Simulation summary

When ordered In₀.₅Al₀.₅Cl₃ (No. 5) (+1% uniaxial strain along [100]) is calculated with r2SCAN+D3(BJ), the calculated energy gap is 4.38 eV.
When Ba₂FeO₅ (barium iron oxide) (No. 107) (spins parallel) is calculated with DFT (LDA) (remark: doubtful: the average over energy may be far from the value at the Fermi level itself, and can even change the other way), the electronic DOS in a window of about ±0.4 eV centered on the Fermi energy is 0.449 states/eV per atom.
When the Nb-Al compound Nb₃Al₂ (No. 127) (at 5 GPa) is calculated with DFT-PBEsol, the electronic DOS in a window of about ±0.2 eV centered on the Fermi energy is 0.390 states/eV per atom.
We ran MS0 on chalcopyrite AgAlSe2 (I-42d) (+1% uniaxial strain along [001]) and found that its calculated smallest valence-to-conduction band gap at the same k-point is 1.730 eV. Experimentally, unstrained AgAlSe2 (chalcopyrite, I-42d) has a band gap of 2.55 eV.
When W5Mo7 (P2/m) is calculated with EAM (force field) (remark: without LO-TO splitting), the highest optical phonon frequency at Γ is 274 cm^-1.
When RbNaMnF₅ (rubidium sodium manganese fluoride) (No. 47) is calculated with DFT-r2SCAN, the highest spin moment of any atom is 3.724 μ_B.
When alpha′-Ag₃In (-1.2% uniaxial strain along [110]) is calculated with DFT-r2SCAN, the volume per atom is 18.3 Å^3/atom. Measurements on unstrained Ag3In (Pm-3m) find a volume of 17.79 Å³/atom (diffraction).
We ran DFT-PBEsol on NbRu5CoAl5 (I-4m2) (remark: without LO-TO splitting) and found that its highest optical phonon frequency at Γ is 368 cm^-1.
When MgCd₅O₆ (magnesium cadmium oxide) (No. 157) is calculated with SevenNet-l3i5 (machine-learned potential), the volume per atom is 16.2 Å^3/atom.
When the Pd-Au-Mg compound Pd₂AuMg (No. 131) (+0.5% uniaxial strain along [110]) is calculated with EAM (force field), the volume per atom is 17.0 Å^3/atom.
We ran rVV10 on C₄O₂S₄ (No. 14) (at 0.5 GPa) and found that its calculated smallest valence-to-conduction band gap at the same k-point is 2.423 eV.
We ran DFT-PBEsol on AuInTeSe (No. 99) and found that its volume per atom is 23.8 Å^3/atom.
When Hf₄CrN₄ (hafnium chromium nitride) (No. 87) is calculated with BLYP, the electronic DOS in a window of about ±0.2 eV centered on the Fermi energy is 0.302 states/eV per atom, the spin polarization near E_F is -38.54 % and the highest spin moment of any atom is 0.670 μ_B.
When cubic trihafnium tetranitride (No. 220) (+1.5% biaxial strain in the (110) plane) is calculated with DFT-HSE06, the calculated smallest valence-to-conduction band gap at the same k-point is 1.897 eV, the strain energy is 6.020 meV per atom and the half-trace of the in-plane stress tensor (compression negative) is 5.685 GPa. Measurements on unstrained Hf3N4 (I-43d) find a band gap of 1.8 eV (at an unstated temperature, by x-ray absorption and emission).
When Au₃AsSe₃ (No. 161) is calculated with SevenNet-l3i5 (machine-learned potential), the lowest optical phonon frequency at Γ (imaginary shown as negative) is 27.51 cm^-1.
When ZnInGaSnN₄ (No. 38) (Cm order with 50% unlike pairs) is calculated with DFT-r2SCAN, the volume per atom is 13.5 Å^3/atom.